Simulation summary

8H hexagonal perovskite LiBa4Ta3O12
functional: PBE0
electronic permittivity: 4.10

spinel NiCr2O4 (Fd-3m, no. 227)
functional: optB88-vdW
bulk modulus: 186 GPa
measured: NiCr2O4 (I41/amd): bulk modulus = 183 GPa (powder, 300 K, synchrotron XRD in helium-loaded diamond-anvil cell)

EuWO4 (I41/a, no. 88)
functional: r2SCAN0
lattice constant a: 5.410 Å
lattice constant c: 11.862 Å
measured: a = 5.411, c = 11.936 Å (scheelite type)

CsCl-type ScAl
functional: BEEF-vdW
volume: 19 Å³ per atom

monazite-type SrCrO4
functional: PBEsol
lattice constant b: 7.370 Å
lattice constant c: 8.535 Å
cell angle β: 126.29 degrees
measured: b = 7.375 Å (single crystal, single-crystal X-ray diffraction, on the paper's own axes)

B2 NiGa
functional: r2SCAN-L
lattice constant a: 2.898 Å
measured: a = 2.886 Å (diffraction)

scheelite LiLuF4
functional: LDA
isotropic shear modulus: 35.7 GPa
isotropic Young's modulus: 95.9 GPa
isotropic Poisson's ratio: 0.344
elastic constant C11: 147 GPa
elastic constant C12: 67.7 GPa
elastic constant C13: 77.7 GPa

brownmillerite Ca2Fe2O5
functional: PBE
elastic constant C33: 190 GPa
elastic constant C44: 59.2 GPa
elastic constant C66: 56.3 GPa

hauerite (MnS2)
functional: HSEsol
bulk modulus: 72 GPa
measured: bulk modulus = 76 GPa (hauerite, static compression)

fcc Al
functional: AM05
isotropic shear modulus: 37.0 GPa
isotropic Young's modulus: 97.4 GPa
isotropic Poisson's ratio: 0.314
elastic constant C11: 128 GPa
elastic constant C12: 67.4 GPa
elastic constant C13: 67.4 GPa
measured: shear modulus = 26 GPa (fcc), Young's modulus = 71 GPa (face-centered cubic), Poisson's ratio = 0.35 (fcc), C11 = 108 GPa (fcc, single crystal, 298 K), C12 = 62.2 GPa (fcc, single crystal, 298 K)

B1 SrO
functional: PET-OMAD, harmonic, on a structure that the potential relaxed and DFT didn't
remark: without LO-TO splitting
highest zone-center phonon frequency: 196 cm⁻¹
measured: highest zone-centre phonon = 227 cm⁻¹ (infrared dielectric response)

Ba4Au3Ge20 (Pm-3n)
functional: PBE
longitudinal speed of sound: 3.64 km/s
transverse speed of sound: 1.86 km/s
Debye temperature: 213 K
measured: Debye temperature = 249 K (type-I clathrate, calorimetric, heat capacity)

antifluorite Rb2S (Fm-3m, no. 225)
functional: r2SCAN+D3
formation energy: -1.2 eV per atom
measured: formation enthalpy = -83.2 kcal/mol (298 K)

cassiterite (SnO2)
functional: PBE
volume: 13 Å³ per atom
measured: volume = 11.92 Å³/atom (diffraction)

CdI2-type TiCl2
functional: HSE06+D3
remark: it relaxed far from the starting structure; in its own antiferromagnetic order
net magnetic moment: 0.0 μB per atom

rock salt CaO (Fm-3m, no. 225), r2SCAN-optimized structure
functional: r2SCAN with independent particles and HSE06's gap, at 589 nm
refractive index: 1.84
birefringence: 0.000
measured: refractive index = 1.837 (lime, cubic, at 589 nm)